First-principles data

Q: What does r²SCAN give for a neutral O monovacancy (VO) (site 1 of 4) in HfZrO₄ (hafnium zirconium oxide) (Pc, monoclinic) (24-atom cell, from the pure elements)?
A: The formation enthalpy is 6.86 eV.

Task: estimate the LDA result for a freestanding sheet of orthorhombic GeSe (2 layers).
Answer: VBM depth below vacuum 4.78 eV
As measured, GeSe (orthorhombic (GeS-type, Pnma)) has an ionisation energy of 5.47 eV (photoemission).

Q: What does EAM (force field) give for L12 Fe₃Ni?
A: The average volume per atom is 11.6 Å³/atom.

Task: estimate the r²SCAN result for the (100) surface of CaSb2 (Cmcm) (9.1 Å film).
Answer: calculated bandgap 0.00 eV
In experiments on bulk CaSb2 (P21/m), the band gap is 0 eV (a metal, no gap).

Q: What does PBE give for the eta-AuSn₄(110) surface (Ccce, orthorhombic) (5.8 Å film)?
A: The surface energy is 0.34 J m-2.

Q: What does AM05 give for a neutral As monovacancy (VAs) in Li₆SbAs (R-3m, rhombohedral) (32-atom cell) (remark: doubtful: the moment doesn't fit the electron count, so bands are partly filled on this k-mesh)?
A: The total spin moment per cell is 0.798 Bohr magnetons and the maximum atom-resolved spin moment is 0.051 Bohr magnetons.

Q: What does HSE06 give for the rock salt SnTe(001) surface (Fm-3m, cubic) (6.3 Å film)?
A: The calculated bandgap is 0.76 eV.
Experiment gives bulk SnTe (Fm-3m) a band gap of 0.3 eV (0 K).

Task: estimate the PBE+D3(BJ) result for LuAlO₃ (lutetium aluminum oxide) (R32, rhombohedral).
Answer: calculated bandgap 4.19 eV

Q: What does LDA give for the wurtzite MgO(11-20) surface (P6₃mc, hexagonal) (9.9 Å film) (remark: doubtful: it includes the strain energy of another functional's geometry)?
A: The surface energy is 1.69 J m-2.
Experimentally, MgO (Fm-3m) has a mean surface energy of 1 J/m² (298 K, in vacuum).

Task: estimate the AM05 result for SiGe7 (P-43m).
Answer: average volume per atom 22.8 Å³/atom

Q: What does r²SCAN give for a (11-20) surface slab of Si₃C (about 8 Å thick, with Ge for the outermost Si)?
A: The calculated bandgap is 0.00 eV.

Q: What does PBEsol give for Ti₅Al₂C₃ MAX phase?
A: The unit cell dimension a is 3.045 angstrom and the lattice parameter c is 48.21 angstrom.
Experimentally, Ti5Al2C3 (R-3m) has a = 3.064, c = 48.23 Å (powder, X-ray diffraction).

Task: estimate the PET-OMat-S+D3(BJ) (machine-learned potential) result for SnSb₂Se₂Te₂ (R3m, rhombohedral).
Answer: average volume per atom 29.0 Å³/atom

Task: estimate the MACE-MPA-0 (machine-learned potential) result for Li₃Mg₂ intermetallic (C2/m, monoclinic).
Answer: average volume per atom 20.8 Å³/atom

Task: estimate the PBEsol result for Sn2GeSiO8 (C2) (remark: doubtful).
Answer: orientationally averaged effective hole mass (harmonic average) 4.340 m_0

Q: What does PBEsol give for the (11-20) surface plane of Co₂PtNi₂ intermetallic (R3m, rhombohedral) (6.4 Å film)?
A: The total magnetic moment per atom is 1.08 Bohr magnetons per atom.

Q: What does SevenNet-l3i5 (machine-learned potential) give for a neutral Sb interstitial (Sbᵢ) in In₅As₄Sb (Cm, monoclinic) (30-atom cell, from the pure elements)?
A: The formation enthalpy is 2.44 eV.

Q: What does HSE06 give for Sb₄S₃Te₃ (P-1, triclinic) (remark: doubtful: the step to a band edge, which was taken from another method's bands, may not hold here)?
A: The calculated energy separation between the highest filled and lowest empty states is 0.000 eV.

Task: estimate the PBEsol result for Co substituting for Ir in Lu2IrAgBi2 (R3m) (1 in 4).
Answer: electronic density of states near the Fermi level (within about 0.4 eV) 0.170 states/eV per atom

Q: What does PBE give for the (100) surface plane of RuCuAl₄ intermetallic (I422, tetragonal) (9.0 Å film)?
A: The E_vac − EF is 4.29 eV.

Task: estimate the PBEsol result for In replacing Al (InAl) (next to 8 Al and 4 Cu) in Al₂Cu intermetallic (P2/m, monoclinic) (1 in 24).
Answer: substitutional energy 0.94 eV

Q: What does PBE give for CsKTaCl₆ (cesium potassium tantalum chloride) (I-4m2, tetragonal)?
A: The ρ is 3.365 g/cm³, the nearest-neighbor distance averaged over all atoms is 2.699 angstrom, the average distance from Cs to its 12 nearest neighbors is 3.672 angstrom and the average distance from K to its 12 nearest neighbors is 3.672 angstrom.

Task: estimate the r²SCAN result for the (010) surface plane of TaNbP₂ (tantalum niobium phosphide) (Imm2, orthorhombic) (5.0 Å film).
Answer: E_vac − EF 4.67 eV

Q: What does LDA give for a neutral Sb antisite on the Ge site (SbGe) in GeBiSbS₄ (R3m, rhombohedral) (28-atom cell, from the pure elements) (remark: doubtful: it includes the strain energy of another functional's geometry)?
A: The formation enthalpy is 0.00 eV.

Q: What does LDA give for a freestanding sheet of WS₂ (tungsten sulfide) (P6₃/mmc, hexagonal) (1 layer)?
A: The VBM depth below vacuum is 5.93 eV.
Measurements on WS2 (R3m) find an ionisation energy of 5.74 eV (film, 1 layer).

Task: estimate the PBE result for PtSeS (P21/c).
Answer: calculated bandgap 0.87 eV

Q: What does r2SCAN+D3(BJ) give for Ca₂CuO₃ (calcium copper oxide) (Immm, orthorhombic)?
A: The electronic density of states near the Fermi level (within about 0.2 eV) is 0.113 states/eV per atom.

Q: What does r2SCAN+rVV10 give for Br replacing S (Br_S) (site 3 of 3) in V₂S₃Se (P3m1, trigonal) (1 in 12)?
A: The electronic density of states near the Fermi level (within about 0.4 eV) is 0.255 states/eV per atom, the spin polarization near the Fermi level is -34.31 %, the total spin moment per cell is 6.507 Bohr magnetons and the maximum atom-resolved spin moment is 0.999 Bohr magnetons.

Task: estimate the PBEsol result for cubic double perovskite Sr₂ScTaO₆.
Answer: B0 167 GPa

Q: What does revPBE give for In replacing Sn (InSn) (4-fold site) in gamma-Sn₃N₄ (1 in 12) (remark: doubtful)?
A: The total spin moment per cell is 1.008 Bohr magnetons.

Q: What does LDA give for HfTiW₂O₈ (hafnium titanium tungsten oxide) (P1, triclinic) (remark: doubtful: it includes the strain energy of another functional's geometry)?
A: The E_form is -2.83 eV/atom.

Task: estimate the PBE result for the (101) surface of CoNiSi4 (P4/mmm) (12.3 Å film) (remark: doubtful: it includes the strain energy of another functional's geometry).
Answer: surface energy 1.30 J m-2